Calculated properties

PET-OMat-S (machine-learned potential) predicts that Zn₃Al (Imm2) (remark: without LO-TO splitting) has a maximum zone-center phonon frequency (no LO-TO splitting) of 278 cm-1.
GGA-PBEsol predicts that Rb₂Li₂SnO₄ (C2/m) (remark: without LO-TO splitting) has a maximum zone-center phonon frequency (no LO-TO splitting) of 636 cm-1.
GGA-PBEsol gives CuBS2 (I-42d) (-0.5% uniaxial strain along [110]) (remark: without LO-TO splitting) a maximum zone-center phonon frequency (no LO-TO splitting) of 662 cm-1.
r²SCAN gives RbMg₄P₂Bi (P4/mmm) (remark: without LO-TO splitting) a maximum zone-center phonon frequency (no LO-TO splitting) of 329 cm-1.
HISS+SOC gives CdInAlTe₄ (I-4) (remark: without LO-TO splitting) a maximum zone-center phonon frequency (no LO-TO splitting) of 325 cm-1.
r²SCAN predicts that Cu₂In₂SeSTe₂ (C2) (remark: without LO-TO splitting) has a maximum zone-center phonon frequency (no LO-TO splitting) of 273 cm-1.
HSE06 predicts that RbCdCl3 (P63/mmc) (-1.5% biaxial strain in the (10-10) plane) (remark: without LO-TO splitting) has a maximum zone-center phonon frequency (no LO-TO splitting) of 255 cm-1.
r2SCAN+D3(BJ) gives KHBr₂ (I4/mcm) (remark: without LO-TO splitting) a maximum zone-center phonon frequency (no LO-TO splitting) of 883 cm-1.
r2SCAN+D3(BJ)-ATM gives KCdClBr₂ (P2₁/m) (remark: without LO-TO splitting) a maximum zone-center phonon frequency (no LO-TO splitting) of 259 cm-1.
vdW-DF2 gives ZrSe2I2 (C2/m) (remark: without LO-TO splitting) a maximum zone-center phonon frequency (no LO-TO splitting) of 280 cm-1.
r²SCAN predicts that Rb₂CdI₃Cl (Immm) (cell parameters taken from Rb₂MgI₃Cl) (remark: without LO-TO splitting) has a maximum zone-center phonon frequency (no LO-TO splitting) of 315 cm-1.
In experiments on Co2MnGa (Fm-3m), the highest zone-centre phonon is 260 cm⁻¹ (film, room-temperature infrared reflectance and transmittance). r²SCAN predicts that Heusler Co₂MnGa (Fm-3m) (remark: without LO-TO splitting) has a maximum zone-center phonon frequency (no LO-TO splitting) of 276 cm-1.